Simulation summary

compound, symmetry, case, method, remark, result, experiment
Pd₃AuSn₆, R-3m, -, PET-OMAD-S (machine-learned potential), -, Voigt–Reuss–Hill shear modulus 23.26 GPa; isotropic Young's modulus in the Voigt–Reuss–Hill (VRH) scheme 64.21 GPa; elastic stiffness c11 112.6 GPa; elastic stiffness c12 77.07 GPa; elastic stiffness c13 72.79 GPa; elastic stiffness c33 137.4 GPa, -
TiVO₃, P1, "substitutional Hf on the Ti site (Hf_Ti) (site 3 of 4), 1 in every 8 substituted", DFT-r2SCAN, not the ground state, electronic density of states near the Fermi level (within about 0.4 eV) 0.338 states/eV per atom; spin polarization P close to the Fermi level -1.95 %; total spin moment per cell 16.21 Bohr magnetons; maximum spin magnetic moment on a single atom 1.925 Bohr magnetons, -
rhombohedral bismuth triselenide, -, "substitutional Ti on the Bi site (TiBi), 1 in every 14 substituted", r2SCAN+D3(BJ), doubtful, calculated max. energy gap near E_F 0.771 eV, "undoped Bi2Se3 (quintuple-layer structure, R-3m): band gap = 0.3 eV (ARPES)"
Ti₃Pt₂PdZn₂Al, Amm2, -, DFT-HSE06, "doubtful: the cells may be in different spin or electronic states, so their differences needn't come from the stated change", electronic density of states near the Fermi level (within about 0.4 eV) 0.475 states/eV per atom, -
B2 iron monosilicide, -, "substitutional Ir on the Si site (IrSi), 1 in every 16 substituted", DFT-r2SCAN, -, cell length a 2.745 Å; average nearest-neighbor distance at the 8-coordinate dopant site 2.456 Å; relative change in mean atomic volume 1.937 %, -
Rh3Ga, Pm-3m, "(111) surface, 8.8 Å film", DFT-r2SCAN, -, specific surface energy 1.60 J m⁻², -
L10 PtHg, -, -, DFT-HSE06, -, calculated bandgap 0.00 eV, -
Mo₃Se₂S₂Te₂, Cm, -, vdW-DF2, -, cell volume per atom 24.2 Å^3/atom, -
Ca₃La₂ (11-20) surface, R-3m, thickness t = 5.6 Å, HISS, doubtful: it includes the strain energy of another functional's geometry, specific surface energy 0.67 J m⁻², -
PdSnS (0 1 0) surface, Pca2₁, thickness t = 6.1 Å, DFT-HSE06, -, calculated bandgap 0.00 eV, -
Ta₂NbMo₅ (1 0 0) surface, I4/mmm, thickness t = 11.2 Å, DFT-r2SCAN, -, electron work function 4.55 eV, -
MgTi₂Mo (1 1 0) surface, P4/mmm, thickness t = 6.8 Å, WC, doubtful: it includes the strain energy of another functional's geometry, specific surface energy 2.00 J m⁻², -
Fe₁₁Si₅, Pm-3m, "substitutional Ni on the Fe site (NiFe) (next to 3 Fe and 5 Si), 1 in every 22 substituted", DFT-r2SCAN, -, electronic density of states near the Fermi level (within about 0.4 eV) 0.619 states/eV per atom; spin polarization P close to the Fermi level 3.72 %; total spin moment per cell 29.58 Bohr magnetons; maximum spin magnetic moment on a single atom 2.819 Bohr magnetons, -
NaCoNi₂O₆ (1 0 0) surface, C2/m, thickness t = 9.3 Å, PBEsol+U, doubtful: it includes the strain energy of another functional's geometry, specific surface energy 1.54 J m⁻², -
CuAl2-type AgIn₂ (1 0 0) surface, -, thickness t = 13.6 Å, DFT-HSE06, -, electronic density of states near the Fermi level (within about 0.2 eV) 0.390 states/eV per atom, -
HfGeO₄ (hafnium germanate), I4₁/amd, -, MACE-MPA-0 (machine-learned potential), -, cell volume per atom 11.9 Å^3/atom, HfGeO4 (I41/a): volume = 10.34 Å³/atom (diffraction)